Calculated properties

Compound  Space group  Case  Functional  Remark  Electron effective mass [m_e]  measured
ordered Mg₀.₅Zn₀.₅Se  P3m1  -  DFT-PBE  -  0.14  -
wolframite InTaO₄  -  on the lattice of YTaO4  AM05  doubtful  1.07  -
cassiterite (SnO₂)  -  +1.5% biaxial strain in the (001) plane  TPSS  -  0.18  unstrained SnO2 (P42/mnm): electron mass 0.3 m_e (density-of-states)
HfPdSi  F4̄3m  -  WC  -  0.65  -
MgGeO₃ ilmenite  -  at 12 GPa  DFT-PBEsol  -  0.36  -
ZnO  F-43m  +1.2% uniaxial strain along [110]  DFT-PBEsol  -  0.12  unstrained ZnO (P63mc): electron mass 0.24 m_e (298 K)
nitratine (NaNO₃)  -  -  PBE+D3  -  2.50  -
rutile-type SiO₂  -  -  DFT-PBE  -  0.42  SiO2 (amorphous): electron mass 0.5 m_e (film, tunnelling effective mass, thermally grown thin oxide, Fowler-Nordheim tunnelling)
ordered Cd₀.₇₅Zn₀.₂₅S  P4̄m2  -  r2SCAN+D3(BJ)  -  0.17  -
Li2ClF  P4/mmm  -  rSCAN  -  0.54  -
rocksalt SrS  -  -  DFT-PBEsol  -  0.40  -
α-rhombohedral B  -  -1% biaxial strain in the (0001) plane  vdW-DF2  doubtful  1.55  unstrained B (β-rhombohedral, R-3m): electron mass 4.5 m_e
InAl₂Sb₃  P3m1  -  PBEsol+D3(BJ)  -  0.05  -
Li₈SnO₆  R3̄  -  DFT (LDA)  -  0.64  -
antifluorite Li₂Se  -  -  DFT-PBE  -  0.38  -
AgInTe2  I-42d  -  r2SCAN+rVV10  -  0.06  -
LiBeSb  P4/nmm  -  DFT (LDA)  doubtful  0.66  -
YScAl₂N₄  R3̄m  -  DFT-PBE  -  0.33  -
BeZnS₂  P4̄m2  -1.2% uniaxial strain along [001]  LDA (VWN)  doubtful  0.40  -
HfGeN₂  R3m  -  DFT-PBEsol  -  0.54  -
InAlO₃  R3m  +2.4% biaxial strain in the (0001) plane  DFT-PBE  -  0.24  -
ScAuO₂  P6₃/mmc  -  DFT-PBEsol  doubtful  0.73  -
PbHCl  P4/nmm  -  DFT-PBEsol  doubtful  0.24  -
SrAgTeF  P4/nmm  on the lattice of BaAgTeF  DFT-PBEsol  -  0.18  -
BaMg₂As₂  P3̄m1  on the lattice of BaMg2Sb2  DFT-PBE  -  0.09  -
InAl₂SbAs₂  I4̄m2  -  DFT-PBEsol  -  0.07  -
oldhamite (CaS)  -  at 1 GPa  DFT (LDA)  -  0.36  -
zinc-blende InP  F-43m  +2.4% uniaxial strain along [111]  mBJ  -  0.12  unstrained InP (F-43m): electron mass 0.08 m_e (300 K)
ScAl₂N₃  P3m1  -  DFT-PBEsol  -  1.04  -
CaMgS₂  P4/mmm  -  DFT-PBE  -  0.33  -
wurtzite ZnS  -  -  DFT-PBEsol  -  0.17  electron mass 0.28 m_e (experimental value quoted from Madelung's 1992 compilation)
rock-salt SrTe  Fm-3m  at 1 GPa  WC  -  0.32  -